At the DFT (LDA) level, Sc4Bi3Te [Cmmm] shows a volume per atom of 25.0 Å^3/atom. At the DFT-PBEsol level, Zn3Ca3S5Se [P3m1, #156] shows a formation enthalpy of -1.25 eV per atom. At the DFT-PBEsol level, ordered BeCd0.5Zn0.5TeSe [Pmm2, #25] (remark: doubtful) shows an average high-frequency dielectric constant of 7.707 and a static refractive index n(0) averaged over directions of 2.776. At the WC level, wurtzite SiGe [P63mc] (at 1 GPa) shows a lowest q = 0 optical phonon frequency ν_opt (minus sign if imaginary) of 63.49 cm-1. According to PET-MAD-S 1.6 (machine-learned potential), Cu4LiRh [F-43m, #216] has a lowest q = 0 optical phonon frequency ν_opt (minus sign if imaginary) of 47.23 cm-1. At the BEEF-vdW level, ordered Pd4Sn0.5Ge0.5 [C2/m, #12] shows a formation enthalpy of -0.27 eV per atom. According to DFT-r2SCAN, HfMgB4 [P6/mmm] (1 + 1 superlattice) has an electron-phonon resistivity at 300 K of 7.2 μΩ·cm. According to rVV10, W2Co3Al [Cmmm] (remark: doubtful: it includes the strain energy of another functional's geometry) has a formation enthalpy of -0.08 eV per atom. According to DFT-r2SCAN, MgNaRbO2 [C2/c, #15] (biaxially strained by +1.5% in the (001) plane) has a strain energy of 2.210 meV atom⁻¹ and an avg. in-plane stress (+ = tension) of 1.463 GPa. At the DFT-r2SCAN level, orthorhombic ZnGeN2 [Pna21] (+1.5% biaxial strain in the (001) plane) shows a volume per atom of 11.6 Å^3/atom. Experimentally, unstrained ZnGeN2 (Pna21) has a volume of 11.40 Å³/atom (diffraction). At the PET-OMat-S (machine-learned potential) level, Mo4NbSi [Amm2, #38] (+2% [001] uniaxial strain) (remark: without LO-TO splitting) shows a highest phonon wavenumber at q = 0 (without LO–TO splitting) of 283 cm-1. At the LAK level, AlVTa [Imma, #74] shows a N(E) within ~0.2 eV of EF of 0.693 states/eV per atom.